First-principles data

Within HSE06, ScAl3N4 (Pm-3m) is found to have a theoretical smallest direct band-gap energy Eg,dir of 3.40 eV, a density of 4.14 g/cm³ and an energy above the lowest-energy combination of other phases of 283 meV per atom.
Na3AsTe3 (P213) was studied in HSE06, where its theoretical smallest direct band-gap energy Eg,dir equals 2.02 eV.
Within r2SCAN, Nb2O3 (niobium sesquioxide) (#148) is found to have a theoretical smallest direct band-gap energy Eg,dir of 0.38 eV.
Within HSE06, enargite-type copper thiophosphate is found to have a theoretical smallest direct band-gap energy Eg,dir of 2.36 eV.
Within r2SCAN, antifluorite Rb2O (Fm-3m) is found to have a theoretical smallest direct band-gap energy Eg,dir of 2.47 eV.
CdBe4Te5 (I-4m2) was studied in r2SCAN+rVV10, where its theoretical smallest direct band-gap energy Eg,dir equals 2.10 eV.
Li2AuSc2O4Cl (R-3m) was studied in HSE06, where its theoretical smallest direct band-gap energy Eg,dir equals 3.24 eV and its theoretical energy gap including spin-orbit interaction equals 2.98 eV.
HgInAsSe (#160) was studied in HSE06, where its theoretical smallest direct band-gap energy Eg,dir equals 0.20 eV and its theoretical energy gap including spin-orbit interaction equals 0.08 eV.
Within HSE06, Na2LiSb (P63/mmc) is found to have a theoretical smallest direct band-gap energy Eg,dir of 1.36 eV.
Within r2SCAN+rVV10, Ac2O3 (actinium(III) oxide) (#164) is found to have a theoretical smallest direct band-gap energy Eg,dir of 4.26 eV.
In the lab, LaZnPO (P4/nmm) shows a band gap of 1.5 eV (approximate). Within HSE06, LaZnPO (#129) is found to have a theoretical smallest direct band-gap energy Eg,dir of 1.41 eV and a theoretical energy gap including spin-orbit interaction of 1.37 eV.
CeGd3O6 (#206) was studied in HSE06, where its theoretical smallest direct band-gap energy Eg,dir equals 2.63 eV and its theoretical energy gap including spin-orbit interaction equals 2.60 eV.
As measured, KCuHfSe3 (P21/m) has a band gap of 1.3 eV (powder, diffuse reflectance). Within HSE06, KCuHfSe3 (#63) is found to have a theoretical smallest direct band-gap energy Eg,dir of 1.18 eV and a theoretical energy gap including spin-orbit interaction of 1.10 eV.
Within HSE06, Ca2Sb (#139) is found to have a theoretical smallest direct band-gap energy Eg,dir of 0.62 eV.
Cs8K4SiTe3F10 (#139) was studied in HSE06, where its theoretical smallest direct band-gap energy Eg,dir equals 2.89 eV, its theoretical energy gap including spin-orbit interaction equals 2.70 eV, its density equals 3.95 g/cm³ and its energy above the lowest-energy combination of other phases equals 47 meV per atom.
Within HSE06, AgGaSi3H2Br2Cl (P-1) is found to have a theoretical smallest direct band-gap energy Eg,dir of 2.96 eV.